{"compound": "orthorhombic magnesium mercury selenide (MgHg2Se3)", "space_group": "Immm", "method": "PET-OMAD-S (machine-learned potential)", "lowest optical phonon at the zone centre (negative if imaginary) [cm⁻¹]": 36.33}
{"compound": "InAlN2", "space_group": "P3m1", "method": "PW91", "remark": "doubtful: it includes the strain energy of another functional's geometry", "formation energy [eV/atom]": -0.6}
{"compound": "tetragonal Fe2CoPd5 intermetallic", "space_group": "P4/mmm", "system": "+1.5% biaxial (100) strain at constant perpendicular cell length", "method": "BLYP", "density of states within about 0.2 eV of the Fermi level [states/eV per atom]": 0.699, "spin polarisation near the Fermi level [%]": -60.23, "largest spin moment on one atom [μB]": 3.185}
{"compound": "rhombohedral ordered CdSe0.5Te0.5", "space_group": "R3m", "system": "(0001) biaxial strain, ε = -1%", "method": "PET-MAD-S 1.6+D3(BJ) (machine-learned potential)", "remark": "without LO-TO splitting", "highest zone-center phonon frequency [cm-1]": 177}
{"compound": "w-BN", "space_group": "P6_3mc", "system": "+1.6% biaxial (11-20) strain at constant perpendicular cell length", "method": "PBEsol", "mean distance to the nearest neighbour [Å]": 1.569, "shortest distance from N to its first shell of neighbours [Å]": 1.569, "longest distance from N to its first shell of neighbours [Å]": 1.601}
{"compound": "orthorhombic niobium oxide (Nb2O5)", "space_group": "Pmmn", "system": "uniaxially strained by +2% along [001], zero transverse strain", "method": "CHGNet 0.3.0 (machine-learned potential)", "energy relative to the unstrained cell [meV/atom]": 1.999, "uniaxial stress, positive in tension [GPa]": 2.372}
{"compound": "cubic BaF2", "space_group": "Fm-3m", "method": "HSE06@PBE", "calculated band gap [eV]": 8.6, "measured": "band gap = 10.5 eV"}
{"compound": "CrTaO4", "space_group": "Cmmm", "system": "-1% biaxial strain in the (001) plane", "method": "PBEsol+U", "net magnetic moment [μB/atom]": 0.5}
{"compound": "ordered Sn0.5Ge0.5Se", "system": "two-dimensional crystal, +2% uniaxial strain along the shortest lattice vector, other dimensions fixed", "method": "HSE06", "remark": "doubtful: the k-points may have missed a band edge, or a crossing of bands", "ionization energy [eV]": 5.3}
{"compound": "monoclinic ordered Ge0.25Si0.75O2", "space_group": "C2", "method": "r2SCAN", "volume [Å³/atom]": 14}
{"compound": "1T-PtS2", "system": "(0001) biaxial strain, ε = -2.4%", "method": "GFN1-xTB (tight binding)", "volume [Å³/atom]": 16, "measured": "unstrained PtS2 (P-3m1): volume = 18.26 Å³/atom (diffraction)"}
{"compound": "SnPt2S2Te3Se", "system": "two-dimensional crystal, uniaxial strain of -1.2% parallel to the shortest primitive vector", "method": "PBEsol", "remark": "doubtful", "electron affinity [eV]": 4.2}
{"compound": "hexagonal Ni2In", "space_group": "P6_3/mmc", "method": "revPBE", "remark": "doubtful: the average over energy may be far from the value at the Fermi level itself, and can even change the other way", "density of states within about 0.2 eV of the Fermi level [states/eV per atom]": 0.618}
{"compound": "trigonal AlBNP", "space_group": "P3m1", "system": "(0001) biaxial strain, ε = -2%", "method": "HSE06@PBE", "calculated smallest direct gap [eV]": 2.153}
{"compound": "orthorhombic ordered AlP0.25As0.75", "space_group": "Pmm2", "system": "(001) biaxial strain, ε = +3%", "method": "GW (G₀W₀@PBE)", "calculated band gap [eV]": 1.7}
{"compound": "TaNb2C3", "space_group": "P-6m2", "system": "on the lattice of TaNb2N3", "method": "PBEsol", "density of states within about 0.2 eV of the Fermi level [states/eV per atom]": 0.711}